Formula, Symmetry, Case, observed, Method, Remark, Computed minimum vertical band gap [eV]
zinc-blende AlAs, F-43m, "(110) surface, 8.1 Å film", bulk AlAs (F-43m): smallest direct gap 3.13 eV (Gamma-Gamma), DFT (PBEsol), -, 1.619
(110) ordered SnS1.5Se0.5 surface, "Imm2, no. 44", 15.7 Å film, -, PW91, -, 0.535
CaKCO3F, -, "(11-20) film, about 8 Å thick", -, hybrid DFT (HSE06), -, 5.481
ordered Hf0.5Zr0.5O2, "Pmmn, no. 59", -, -, DFT (PBEsol), -, 4.183
(110) antifluorite Rb2Se surface, -, 11.5 Å film, -, r2SCAN+D3(BJ)-ATM, -, 2.101
GaAl2As3, Imm2, -, -, hybrid DFT (HSE06), -, 2.267
(11-20) hexagonal delafossite CuScO2 surface, -, 8.1 Å film, "bulk CuScO2 (3-layer polytype, R-3m): optical gap 3.88 eV (powder, UV-vis absorption spectra)", hybrid DFT (HSE06), -, 3.397
lutetium scandium nickel antimonide LuScNi2Sb2, "R3m, no. 160", "(11-20)-oriented surface, 8.6 Å film", -, DFT (r2SCAN), doubtful: the gap is so narrow that the bands may be crossed or inverted, 0.134
lutetium indium oxide LuInO3, "R-3, no. 148", -, -, DFT (r2SCAN), -, 3.354
aluminum niobium oxide AlNbO4, "Pbcn, no. 60", "(010)-oriented surface, 16.9 Å film", -, PBE0, -, 4.991
(10-10) wurtzite GaP surface, "P63mc, no. 186", 13.4 Å film, "GaP (wurtzite, P63mc): band gap 2.13 eV (nanostructure, 4 K)", DFT (PBE), -, 1.503
(001) β-Li2SO4 surface, -, 7.9 Å film, -, DFT-LDA, -, 5.816
ZnCl2, I-42d, -, -, AM05, -, 4.320
MgNb2O6, P-421m, "(100) surface, 7.1 Å film", "bulk MgNb2O6 (Pbcn): optical gap 4.2 eV (single crystal, 15 K, optical absorption edge)", DFT (PBE), -, 2.938
tin oxide SnO2, "I-4, no. 82", "(100)-oriented surface, 10.0 Å film", bulk SnO2 (P42/mnm): band gap 3.62 eV (300 K), DFT-LDA, -, 1.733
(010) M'-type TaYO4 surface, -, 10.8 Å film, bulk TaYO4 (C2/c): band gap 5.0 eV (transmittance), DFT (PBEsol), -, 4.221
ordered W0.5Mo0.5Se2, "Pmma, no. 51", "sheet, 1 layer", "bulk W0.5Mo0.5Se2 (alloy, P63/mmc): smallest direct gap 1.56 eV (optical absorption at room temperature)", optB88-vdW, -, 1.415
(110) 3C-SiC surface, -, "4.7 Å film, hydrogen-capped", "bulk SiC (3C, F-43m): smallest direct gap 6.0 eV (298 K)", HSE06@PBE, -, 3.861
(11-20) CdGePAs surface, "R3m, no. 160", 8.1 Å film, -, DFT (PBEsol), -, 0.379
magnesium tantalum oxide MgTa2O6, "P42/mnm, no. 136", -, "optical gap 4.28 eV (at an unstated temperature, from the absorption edge in transmission, on a single crystal)", HSE06@PBE, -, 4.844
(010) In3AsSb2 surface, "Imm2, no. 44", 6.8 Å film, -, DFT (PBEsol), -, 0.666
PdSeO3, "P21/m, no. 11", -, -, optB88-vdW, -, 1.280
calcium fluoride CaF2, -, "(010) film, about 7 Å thick, with H for the outermost F", -, DFT (PBE), -, 4.905
Li4C2PN3, Amm2, "(110) surface, 8.0 Å film", -, HSE06@PBE, -, 3.968
SnGeSSe, "P21/m, no. 11", "sheet, 2 layers", -, GLLB-SC, -, 1.704
ordered W0.5Mo0.5Te2, "Pmmn, no. 59", "sheet, 4 layers", -, HSE06@PBE, -, 1.365
rock-salt KCl, Fm-3m, -, "band gap 8.5 eV (rock-salt, approximate)", HSE06@PBE, -, 6.479
(010) cotunnite-type CaH2 surface, -, 3.5 Å film, -, DFT (r2SCAN), -, 4.209
LiO4I, "I41/a, no. 88", -, -, PBE0@PBE, -, 4.413
ordered Hf0.5Zr0.5S2, "C2/m, no. 12", -, -, hybrid DFT (HSE06), -, 1.509
tantalum oxide Ta2O5, "Pmmn, no. 59", "(010)-oriented surface, 6.5 Å film", "bulk Ta2O5 (Amm2): band gap 4.0 eV (powder, diffuse reflectance)", DFT (PBEsol), -, 2.953
(11-20) wurtzite CdS surface, "P63mc, no. 186", 8.3 Å film, "bulk CdS (hexagonal, P63mc): band gap 2.42 eV", HSE06@PBE, -, 2.802